## O₂Sr [#63], uniaxial [100] strain of -1%
B3LYP results
computed smallest valence-to-conduction band gap at the same k-point: 5.061 eV

## chalcopyrite As₂MgSi [#122], (110) biaxial strain, ε = -1%
DFT-LDA results
computed smallest valence-to-conduction band gap at the same k-point: 0.976 eV
experiment: unstrained As2MgSi (I-42d): band gap = 1.83 eV

## AsInSeZn [#160]
MVS results
computed smallest valence-to-conduction band gap at the same k-point: 1.523 eV

## ordered AlAs₀.₅Sb₀.₅ [#156], (10-10) biaxial strain, ε = -2.4%
hybrid DFT (HSE06) results
computed smallest valence-to-conduction band gap at the same k-point: 0.741 eV